Computed values

At the HSE level, gamma-Ba4Ta2O9 (P6_3/m) shows an average volume per atom of 17.7 A^3/atom. When Ba4Ta2O9 (P63/m) is measured, the volume is 17.83 Å³/atom (diffraction).
According to GGA-PBEsol, NaTaO2 (P63/mmc) has a formation energy of -2.30 eV atom⁻¹.